Formula	Symmetry	Case	Theory	Remark	Result	experiment
AlScZr2	Pmm2	-	GGA-PBEsol	-	lowest optical phonon at the zone centre (negative if imaginary) 124.8 cm⁻¹	-
CuAgGa2S2Se2	P1	on the lattice of CuAgIn2S2Se2	GW (G0W0 from r2SCAN)	-	calculated smallest direct gap 0.747 eV	-
ScRhZn4	F-43m	-1.2% axial strain in the [001] direction	r²SCAN	-	density 7.954 g/cm³; mean distance to the nearest neighbour 2.592 Å; shortest distance from Sc to its first shell of neighbours 2.886 Å; longest distance from Sc to its first shell of neighbours 3.028 Å; mean transverse strain 0.282 %	-
YAg2Zn2	I4/mmm	biaxial ε_∥ = +2.4%, (110) plane	PET-OMat-S (machine-learned potential)	-	volume 20.3 Å³ per atom	-
MgNbGa2	P4/mmm	-	DFT-LDA	-	density of states within about 0.2 eV of the Fermi level 0.550 states/eV per atom; mean Fermi velocity 5.169 10⁵ m/s	-
CaZnAgSi2	I-4m2	-	N12	-	formation energy -0.32 eV per atom	-
Lu2SnSe	R-3m	-	GGA-PBEsol	without LO-TO splitting	highest zone-center phonon frequency 174 cm⁻¹	-
HfTiNb8	Cmmm	+3% biaxial strain in the (010) plane	OFR2	-	density of states within about 0.2 eV of the Fermi level 1.477 states/eV per atom; mean in-plane stress, positive in tension 2.611 GPa	-
ZrN	P-62m	-	HSE	without LO-TO splitting	highest zone-center phonon frequency 710 cm⁻¹	-
2H-CuGaO2	P6_3/mmc	-	GGA-PBEsol	-	volume 10.9 Å³ per atom	CuGaO2 (R-3m): volume 11.32 Å³/atom (diffraction)
Ca4Po3S	Pm-3m	-	r²SCAN	-	hole mass (harmonic mean over directions) 0.297 m_e	-
BaY2O4	Cmcm	at the lattice parameters of BaLa2O4	HSE	-	mean distance to the nearest neighbour 2.388 Å; mean distance from the Y site to its 6 nearest neighbours 2.409 Å	-
Sr3Ca3SnS8	R-3m	-	OFR2	-	mean electron effective mass 0.37 electron masses	-
Mo2Cr3Fe	R-3m	+3% axial strain along [11-20] at fixed cross-section	GGA-PBEsol	-	lowest optical phonon at the zone centre (negative if imaginary) 111.5 cm⁻¹	-
MgRh2CuB	P4/mmm	-	AM05	without LO-TO splitting	highest zone-center phonon frequency 675 cm⁻¹	-
Be2Mg2Se3Te	R3m	+2% axial strain along [1-100] at fixed cross-section	DD-RSH-CAM	-	calculated band gap 2.59 eV	-